Simulation summary

PET-MAD-S 1.6 (machine-learned potential) predicts that Al1 Ga3 N4 (No. 156) (+3% biaxial strain in the (0001) plane, other dimensions held) (remark: without LO-TO splitting) has a highest optical phonon frequency at Γ of 732 cm⁻¹.

MACE-MPA-0 (machine-learned potential) gives Pb1 S2 Sn1 (No. 166) (remark: without LO-TO splitting) a highest optical phonon frequency at Γ of 218 cm⁻¹.

PBEsol gives GaAlP2 (P-4m2) (remark: without LO-TO splitting) a highest optical phonon frequency at Γ of 435 cm⁻¹.

Experiment gives unstrained SrTiO3 (cubic perovskite, Pm-3m) a highest zone-centre phonon of 546 cm⁻¹ (earlier experimental reports). rigid-ion Morse (force field) gives tetragonal SrTiO3 (I4/mcm) (-1% biaxial strain in the (001) plane) (remark: doubtful; without LO-TO splitting) a highest optical phonon frequency at Γ of 708 cm⁻¹.

PBE+D3(BJ) predicts that zirconium tetrachloride (ZrCl4) (No. 13) (+1.2% biaxial strain in the (010) plane) (remark: without LO-TO splitting) has a highest optical phonon frequency at Γ of 395 cm⁻¹.

CHGNet 0.3.0 (machine-learned potential) predicts that Cd1 Hg2 Te4 Zn1 (No. 111) (+3% uniaxial strain along [001]) (remark: without LO-TO splitting) has a highest optical phonon frequency at Γ of 125 cm⁻¹.

MACE-MPA-0 (machine-learned potential) gives Ni4 Re1 (No. 87) (remark: without LO-TO splitting) a highest optical phonon frequency at Γ of 263 cm⁻¹.

PBE predicts that TaMo3 (Pm-3m) (remark: without LO-TO splitting) has a highest optical phonon frequency at Γ of 214 cm⁻¹.